Computed values

trigonal GaAlN2 (gallium aluminum nitride) in P3m1, no. 156 / PBEsol / formation energy -1.1 eV per atom
tetragonal Ba2Te3 (barium telluride) in I41md, no. 109, (110)-oriented surface, slab thickness = 7.0 Å / HSE06 / calculated smallest direct gap 1.380 eV
tetragonal Ru-Rh-Al compound RuRhAl in I4mm, no. 107, Rh(Ru)^×, 27-atom supercell, referenced to the pure elements / PBE / formation energy -0.7 eV
wurtzite cadmium telluride, (10-10)-oriented surface, slab thickness = 4.0 Å / PBEsol / surface energy 0.2 J/m²
hexagonal mercury sulfide (HgS) in P63mc, no. 186 / HSE06 / calculated band gap 0.5 eV [experiment: HgS (P3221): band gap 2.0 eV]
monoclinic MnFeP2S6 in C2, no. 5, freestanding sheet, 2 layers thick / LDA / net magnetic moment 0.8 μB per atom
tetragonal YScInN3 (yttrium scandium indium nitride) in I4mm, no. 107, (110)-oriented surface, slab thickness = 4.7 Å / LDA (remark: doubtful: it includes the strain energy of another functional's geometry) / surface energy 1.2 J/m²
Cu2InScO4 in P-3m1, (11-20) surface, 8.1 Å film / r²SCAN+D3(BJ) / electron affinity 3.6 eV
rammelsbergite (NiAs2) in Pnnm / r2SCAN (remark: doubtful: the k-mesh, or the interpolation on it, may be too coarse) / lattice constant a 4.715 Å / lattice constant c 3.582 Å [experiment: a = 4.758, b = 5.795, c = 3.544 Å (on the paper's own axes)]
rhombohedral Mg-In compound MgIn in R-3m, no. 166 / PBEsol / density of states within about 0.4 eV of the Fermi level 0.394 states/eV per atom / shear modulus (Hill average) 19.31 GPa / Young's modulus (Hill average) 50.79 GPa / elastic constant C11 63.89 GPa / elastic constant C12 35.76 GPa / elastic constant C13 34.72 GPa
tetragonal zirconia, (100)-oriented surface, slab thickness = 7.2 Å / optB88-vdW / electron affinity 2.9 eV [experiment: ZrO2 (phase not stated): electron affinity 2.4 eV]
triclinic Mg4SnSiGe2O12 in P1, no. 1 / PBE (remark: doubtful: it includes the strain energy of another functional's geometry) / formation energy -2.0 eV per atom